Simulation summary

With r2SCAN+U, we obtain for YFeSb$_2$O$_6$ [P$\bar{3}$1c, #163] a largest atomic magnetic moment of 4.01 μB, a μ_0M_s of 0.00 T and a magnetic energy difference ΔE = E$_{other}$ − E$_{FM}$ (lowest-energy other order) of -7 meV per magnetic atom.
Calculations on BaMn3Co8Sn3As2 [P4/mmm] with DFT (r2SCAN) (remark: the magnetic order is undecided) yield a total magnetic moment per atom of 0.00 Bohr magnetons per atom.
Calculations on Dy$_5$Lu$_3$Ir$_2$Al$_2$ [F$\bar{4}$3m, #216] with DFT (r2SCAN) yield a ρ of 9.95 g cm⁻³ and a Fermi-level density of states of 0.49 per eV per atom.
When La2TeO6 (P212121) is measured, the optical gap is 4.3 eV (roughly, at an unstated temperature, from a diffuse-reflectance Tauc plot, on a powder). Calculations on lanthanum orthotellurate [P2$_1$2$_1$2$_1$, #19] with DFT (r2SCAN) yield a theoretical VBM–CBM gap of 3.88 eV.
Calculations on the (110) face of Pm$_2$Zr$_2$O$_7$ [Ama2, #40] with DFT (r2SCAN) (remark: 4f levels left out) yield an ionisation energy of 6.09 eV.
With DFT (r2SCAN), we obtain for Cs$_2$RbTeF [Imma, #74] a ρ of 4.36 g cm⁻³, an energy above the lowest-energy combination of other phases of 7 meV per atom and a cohesive energy of the solid of 2.96 eV/atom.
Calculations on Mn$_2$WO$_6$ [P4$_2$/mnm, #136] with r2SCAN+U yield an overpotential for water oxidation to O₂ of 0.97 V, a Gibbs free energy change for converting adsorbed OH to adsorbed O of 2.20 eV and a ΔG(*OH) of 1.37 eV.
With DFT (r2SCAN), we obtain for the (010) surface of Be2WMoN4 [Pmn21] (remark: may be polar) a surface energy γ of 2.45 J m-2.